Computed values

LiHg2TlSe2O2 (space group C2) by DFT (LDA) -> near-Fermi-level density of states (DOS, window half-width ≈ 0.2 eV) 0.086 states/eV per atom
AgCd2InO4 (space group I-42m) by DFT (LDA) -> V/N 15.5 Å3/atom
MgAl2O4 spinel (space group Fd-3m) by DFT-r2SCAN (remark: without LO-TO splitting) -> highest-frequency Γ mode without LO–TO splitting 775 cm^-1 [observed: highest zone-centre phonon = 768 cm⁻¹ (cubic spinel, single crystal, confocal Raman)]
ordered Na$_{0.5}$Li$_{0.5}$BeSb (space group P$\bar{3}$m1), uniaxial [11$\bar{2}$0] strain of +2.4% by PET-OMAD-S (machine-learned potential) -> lowest zone-center optical phonon frequency (negative if imaginary) 52.85 cm^-1
RbCdIrI$_{3}$BrCl$_{2}$ (space group P1) by DFT-HSE06 -> theoretical band-gap energy 3.00 eV
CoPt$_{2}$Al$_{4}$ (space group R$\bar{3}$m), biaxial ε$_{∥}$ = +2.4%, (0001) plane by PBEsol+DMFT -> maximum dynamically screened moment of a d shell in the paramagnetic state 0.119 Bohr magnetons, instantaneous d-shell moment (maximum over sites) 1.371 Bohr magnetons, quasiparticle mass renormalisation 1.159
VRuAs (space group F-43m) by DFT-PBEsol -> V/N 15.6 Å3/atom
Sc2InGaN4 (space group Amm2), -2.4% uniaxial strain along [100] by DFT-PBEsol -> ΔE vs. the undeformed cell 4.391 meV per atom, uniaxial stress (tension positive) -4.177 GPa